DFT results

Within PET-OMat-S (machine-learned potential), Hf$_{2}$Zr$_{2}$C$_{3}$N [R$\bar{3}$m] is found to have a bulk modulus of 230 GPa. RuSiS$_{4}$ [Cmmm] was studied in PET-OMat-S (machine-learned potential), where its bulk modulus equals 104 GPa. Within LDA, LiInOTe [Pmm2] is found to have a bulk modulus of 40 GPa. Within LDA, Zn2STe [R3m] is found to have a bulk modulus of 66 GPa. Within MACE-MPA-0 (machine-learned potential), Zn$_{4}$GeSiO$_{8}$ [I$\bar{4}$] is found to have a bulk modulus of 123 GPa. Within PET-MAD-S 1.6 (machine-learned potential), ordered Ta$_{0.5}$Nb$_{0.5}$N [P$\bar{6}$m2] (P-6m2 order with 25% unlike pairs) is found to have a bulk modulus of 259 GPa. Within rigid-ion Morse (force field), CaSrZr$_{2}$O$_{6}$ [P4/mmm] is found to have a bulk modulus of 184 GPa. Within PBE, TiGe [P6$_{3}$/mmc] is found to have a bulk modulus of 81 GPa. Within MACE-MPA-0 (machine-learned potential), SrBaNb$_{2}$O$_{6}$ [Fm$\bar{3}$m] is found to have a bulk modulus of 163 GPa. Rb$_{3}$K$_{3}$Cu$_{2}$O$_{2}$ [P$\bar{4}$m2] was studied in SevenNet-0 (machine-learned potential), where its bulk modulus equals 19 GPa. SnSe [Fm$\bar{3}$m] (on the lattice of PbSe) was studied in PW91, where its bulk modulus equals 36 GPa. In the lab, unstrained SnSe (GeS-type orthorhombic (Phase I), Pnma) shows a bulk modulus of 39.8 GPa (powder, 300 K, EOS fit to synchrotron XRD P-V data). MgZnSiO$_{4}$ [Imma] was studied in SevenNet-0 (machine-learned potential), where its bulk modulus equals 180 GPa. Hg$_{2}$Mg$_{4}$Se$_{3}$Te$_{3}$ [P3m1] was studied in PBEsol, where its bulk modulus equals 42 GPa. Li$_{6}$SbBi [R$\bar{3}$m] was studied in PET-OMAD-S+D3(BJ) (machine-learned potential), where its bulk modulus equals 36 GPa. Within PET-OMAD-S (machine-learned potential), Sr$_{2}$InVO$_{6}$ [P4/mmm] is found to have a bulk modulus of 149 GPa. Within MACE-MPA-0 (machine-learned potential), CrC [P$\bar{6}$m2] (on the lattice of WC) is found to have a bulk modulus of 108 GPa. Sc3InGa2N6 [P3m1] was studied in PBEsol, where its bulk modulus equals 210 GPa. Within PET-OMAD-S (machine-learned potential), chalcopyrite ZnSnAs$_{2}$ is found to have a bulk modulus of 58 GPa. ordered Ti$_{0.5}$Zr$_{0.5}$C [P4/mmm] was studied in SevenNet-0 (machine-learned potential), where its bulk modulus equals 251 GPa. Within PBE, zinc blende Sn$_{0.5}$Ge$_{0.5}$ is found to have a bulk modulus of 46 GPa. Fe$_{3}$Co$_{2}$Ni [P4/mmm] was studied in EAM (force field), where its bulk modulus equals 166 GPa. Within PBEsol, CaF2-type PtGa$_{2}$ is found to have a bulk modulus of 133 GPa. HfTi$_{3}$TaN$_{5}$ [R3m] was studied in SevenNet-l3i5 (machine-learned potential), where its bulk modulus equals 268 GPa. cubic GaP was studied in PBE+D3(BJ), where its bulk modulus equals 86 GPa. In the lab, GaP (F-43m) shows a bulk modulus of 87.4 GPa (zincblende, EXAFS).